First-principles data

Calculations on H on the O site in ruthenia (Pa-3, No. 205) (1 of 16 replaced) with GGA-PBEsol yield a substitution energy of 2.99 eV.
With revPBE+D3, we obtain for the (010) surface of InGaAl2Sb4 (Cm) (4.4 Å film) an electron affinity of 3.38 eV.
Calculations on a 2D sheet of hafnium niobium sulfide HfNbS4 (P2/m, No. 10) (2 layers thick) with DFT-LDA yield a work function of 5.64 eV.
With GGA-PBE, we obtain for a (11-20)-oriented surface of CrCdSTe (P3m1, No. 156) (film thickness 3.8 Å) a largest spin moment on one atom of 4.062 μB.
With r2SCAN meta-GGA, we obtain for a (0001)-oriented surface of platinum silicide Pt2Si3 (P63/mmc, No. 194) (film thickness 18.1 Å) a density of states within about 0.2 eV of the Fermi level of 0.277 states/eV per atom.
With GGA-PBE, we obtain for a (100)-oriented surface of copper aluminum hydride CuAlH4 (Cmmm, No. 65) (film thickness 8.8 Å) a work function of 4.20 eV.
With DFT-LDA, we obtain for TaMn2Al (Fm-3m) a density of states within about 0.2 eV of the Fermi level of 0.803 states/eV per atom, a mean Fermi velocity of 2.291 10⁵ m/s, a spin polarisation near the Fermi level of -86.04 % and a largest spin moment on one atom of 1.119 μB.
Calculations on Sb on the W site (site 2 of 2) in ordered W0.5Mo0.5N (P3m1, No. 156) (1 of 8 replaced) with AM05 yield a density of states within about 0.4 eV of the Fermi level of 0.464 states/eV per atom.
Calculations on a neutral Si vacancy (site 1 of 2) in GeSi2N4 (Cc, No. 9) (28-atom supercell) with DFT-LDA yield a net spin moment of the cell of 4 μB and a largest spin moment on one atom of 0.639 μB.
With GGA-PBEsol, we obtain for the (010) surface of Fe2SiP (Pmc21) (11.8 Å film) (remark: doubtful) a surface energy of 3.53 J/m2.
Calculations on a (11-20)-oriented surface of Ga3As2Sb (P3m1, No. 156) (film thickness 8.2 Å) with r2SCAN meta-GGA yield a computed smallest direct gap of 1.395 eV.
With GGA-PBEsol, we obtain for the tantalum niobium oxide TaNbO5 (Pmc21, No. 26) (remark: doubtful: it includes the strain energy of another functional's geometry) an energy of mixing from Ta2O5 and Nb2O5 in the Pbam structure of 1.103 meV/atom.
With HSE06 hybrid DFT, we obtain for N on the S site (next to 6 Ge) in a sheet of Sc2Ge2S5 (with 20% nitrogen) (remark: doubtful) a work function of 6.57 eV.
Calculations on a (100)-oriented surface of iridium platinum germanide IrPtGe2 (Pmn21, No. 31) (film thickness 3.7 Å) with PBEsol+SOC yield a work function of 4.75 eV.
Calculations on As substituting for Ge in Si2CGe (P-4m2) (1 in 8) with PET-OMat-S (machine-learned potential) yield a substitution energy of 0.03 eV.
Calculations on V2FeCoPd6Ni6 (I-42m) with GGA-PBEsol yield a magnetic moment of 0.53 μB/atom.
With rSCAN, we obtain for MoN (P63/mmc) a density of states within about 0.4 eV of the Fermi level of 0.383 states/eV per atom.
Calculations on a 2D sheet of ordered GeS0.5Se0.5 (Pmc21, No. 26) (2 layers thick) with LDA (VWN) (remark: doubtful: it includes the strain energy of another functional's geometry) yield a cleavage energy of 0.40 J/m2.
Calculations on a neutral Ag vacancy in Au2Ag intermetallic (P-3m1, No. 164) (27-atom supercell) with GGA-PBEsol yield a mean outward shift of the defect site's first shell of neighbours of -0.038 Å and a largest shift of a host atom of 0.040 Å.
Calculations on a (010)-oriented surface of magnesium zinc sulfide MgZn2S3 (Cm, No. 8) (film thickness 17.2 Å) with optB88-vdW yield an electron affinity of 3.54 eV.
With vdW-DF2, we obtain for GeBi2Te4 (R3m, No. 160) a hole mass (harmonic mean over directions) of 0.244 m_e.
As measured, RuTi (Pm-3m) has a volume of 14.42 Å³/atom (diffraction). With GGA-PBEsol, we obtain for B2 RuTi (Pm-3m, No. 221) a volume of 14.1 Å³/atom.
With revTPSS, we obtain for a (100)-oriented surface of barium hydride chloride (P4/nmm, No. 129) (film thickness 10.9 Å) (remark: doubtful: it includes the strain energy of another functional's geometry) a surface energy of 0.46 J/m2.
Calculations on CuPt-ordered InGaAs2 (R3m) with GGA-PBEsol yield a lattice constant a of 4.155 Å and a lattice constant c of 20.46 Å.